Simulation summary

In experiments on AgGaTe2 (I-42d), the volume is 29.51 Å³/atom (diffraction). MS0 gives chalcopyrite AgGaTe₂ a V/N of 30.0 Å3/atom.